Computed values

Formula & Space group & Theory & Result & experiment \\
\hline
ZnC₂PH₆F & P2₁/c & r2SCAN+rVV10 & calculated band gap 3.16 eV & - \\
beta-AsLiSe₂ & - & r2SCAN+rVV10 & density 4.53 g/cm³; energy above competing phases -22 meV/atom; cohesive energy 3.16 eV/atom & - \\
BiLiS₂ & I4₁/amd & r2SCAN, of the electrons alone & birefringence 1.406; refractive index 3.950 & - \\
In₂NaSn & P4/mmm & PBE & formation energy -0.11 eV/atom & - \\
eta-Hf3N2 & R-3m & r2SCAN & magnetic moment 0.00 μB/atom & - \\
germanium diphosphide & I-42m & r2SCAN+rVV10, averaged at 300 K & mean hole mass 0.50 mₑ & - \\
hemimorphite (Zn₄Si₂O₇(OH)₂·H₂O) & - & r2SCAN+rVV10 & formation energy -1.91 eV/atom & formation enthalpy = -2.003 eV/atom (298.15 K, melt solution calorimetry) \\
Ag₂AlLi & Fm-3m & r2SCAN with the coupling to phonons & Sommerfeld coefficient γ in r2SCAN 3.18 mJ/(mol K²) & - \\
F₇GeLu & P2₁2₁2₁ & HSE06 & calculated band gap 8.27 eV & - \\
InS₂Y & R-3m & HSE06 & calculated band gap 1.50 eV & - \\
BaCuGe & P-6m2 & isotropic Eliashberg theory in PBEsol & superconducting temperature by isotropic Eliashberg theory 1.7 K & - \\
N₂SrTa & R-3m & PBEsol & mean linear thermal expansion at 300 K in the full quasi-harmonic approximation by PBEsol 10.7 10⁻⁶/K; share of the other modes' expansion at 300 K that stiffening modes cancel, by PBEsol 0.0 % & - \\